Computed values

monoclinic NaRbH<sub>2</sub>O<sub>2</sub> [Pm]
functional: DFT (PBE)
a: 4.297 Å
b: 4.130 Å
lattice parameter c: 6.149 Å

half-Heusler SnInLi, Pb<sub>In</sub> defect, 1 out of 8
functional: LAK
density of electronic states g(E) within roughly 0.4 eV on either side of the Fermi level: 0.151 states/eV per atom

orthorhombic NiCoFe<sub>2</sub> [Pmmm], (110) surface, thickness t = 6.1 Å
functional: DFT-LDA
E<sub>vac</sub> − E<sub>F</sub>: 4.98 eV

antifluorite K<sub>2</sub>S, P<sub>S</sub> defect, 1 out of 8
functional: r2SCAN meta-GGA
a: 7.452 Å
average bond length at the dopant site (8 nearest neighbors): 3.295 Å
relative change in mean atomic volume: 1.766 %

trigonal In<sub>6</sub>PAs<sub>3</sub>Sb<sub>2</sub> [P3m1], Sn<sub>In</sub> defect (site 1 of 6), 1 out of 18
functional: DFT (PBE)
a: 4.469 Å
lattice parameter c: 21.69 Å
average bond length at the dopant site (4 nearest neighbors): 2.762 Å
relative change in mean atomic volume: 0.790 %

rhombohedral AlScO<sub>3</sub> [R3c]
functional: SevenNet-l3i5+D3(BJ) (machine-learned potential)
incompressibility: 194 GPa
lab value: AlScO3 (Pnma): bulk modulus = 218 GPa (isothermal equation of state from diffraction to 5.2 GPa)

cubic TiHf<sub>3</sub>N<sub>4</sub> [Pm-3m]
functional: r2SCAN meta-GGA
density of electronic states g(E) within roughly 0.4 eV on either side of the Fermi level: 0.373 states/eV per atom

NaMgF3 [Pnma], (001) surface, 5.3 Å film
functional: DFT (PBEsol)
E<sub>vac</sub> − E<sub>VBM</sub>: 7.73 eV

trigonal Mg<sub>2</sub>Au<sub>3</sub> [P-3m1]
functional: PBE+D3(BJ)
density of electronic states g(E) within roughly 0.2 eV on either side of the Fermi level: 0.340 states/eV per atom

tetragonal HfO<sub>2</sub>, (100) surface, thickness t = 9.0 Å
functional: rVV10
calculated smallest direct gap: 3.084 eV
lab value: bulk HfO2 (phase not stated): smallest direct gap = 5.9 eV

monoclinic Al<sub>4</sub>In<sub>3</sub>P<sub>4</sub>As<sub>3</sub> [Cm], Te<sub>As</sub> defect (site 3 of 3), 1 out of 9
functional: PBE+D3(BJ)
remark: doubtful
net μ<sub>spin</sub> per cell: 0.334 μ_B
maximum atom-resolved spin moment: 0.014 μ_B

rhombohedral Sn<sub>2</sub>CdMgO<sub>6</sub> [R3], In<sub>Sn</sub> defect (site 1 of 2), 1 out of 8
functional: RPBE
calculated width of the largest electronic gap close to E<sub>F</sub>: 1.891 eV
calculated ε(lowest unoccupied) − ε(highest occupied): 0.000 eV

orthorhombic WTa<sub>4</sub>C<sub>5</sub> [Immm]
functional: DFT (PBE)
density of electronic states g(E) within roughly 0.4 eV on either side of the Fermi level: 0.351 states/eV per atom

Ge
functional: r2SCAN meta-GGA
atomic volume: 22.9 A^3/atom
lab value: volume = 22.63 Å³/atom (diffraction)

CdI2-type PdTe<sub>2</sub>, (10-10) surface, thickness t = 7.1 Å
functional: DFT (PBE)
surface formation energy: 0.26 J/m²

SnPtS2Se2 [Pm], Sb substituting for Se (next to 2 Pt and 1 Sn), 1 in 8
functional: r2SCAN+rVV10
remark: doubtful: it includes the strain energy of another functional's geometry
substitutional energy: 1.01 eV

tetragonal In<sub>2</sub>CdS<sub>4</sub> [I4<sub>1</sub>/amd], Se<sub>S</sub> defect, 1 out of 16
functional: HSE06@PBE
calculated width of the largest electronic gap close to E<sub>F</sub>: 1.714 eV
calculated ε(lowest unoccupied) − ε(highest occupied): 1.714 eV
lab value: undoped In2CdS4 (spinel, Fd-3m): band gap = 2.3 eV

tetragonal CuO [P4<sub>2</sub>/mmc], (101) surface, thickness t = 7.6 Å
functional: DFT (PBEsol)
average nearest-neighbor distance: 1.856 Å
geometric slab thickness excluding atomic radii: 6.055 Å
minimum nearest-neighbour distance: 1.818 Å

orthorhombic WB
functional: DFT (PBE)
density of electronic states g(E) within roughly 0.2 eV on either side of the Fermi level: 0.410 states/eV per atom
average band velocity magnitude at E<sub>F</sub>: 6.559 10⁵ m/s

orthorhombic MgSn<sub>3</sub>O<sub>4</sub> [Amm2], 2D sheet, 2 ML
functional: vdW-DF
remark: doubtful
E<sub>vac</sub> − E<sub>VBM</sub>: 4.18 eV

rhombohedral ZnCuO<sub>2</sub> [R3m]
functional: MS2
density of electronic states g(E) within roughly 0.4 eV on either side of the Fermi level: 0.618 states/eV per atom

rhombohedral PtCo<sub>3</sub>Si<sub>4</sub> [R3], Ga<sub>Co</sub> defect, 1 out of 12
functional: MACE-MPA-0 (machine-learned potential)
substitutional energy: 2.73 eV

Si7C [Cm]
functional: GFN1-xTB (tight binding)
atomic volume: 19.5 A^3/atom

monoclinic GeSi<sub>2</sub>N<sub>4</sub> [P2<sub>1</sub>/m], V<sub>N</sub><sup>0</sup> defect (site 3 of 4), 28-atom supercell, referenced to the pure elements
functional: RPBE
remark: doubtful: it includes the strain energy of another functional's geometry
E<sub>f</sub>: 4.10 eV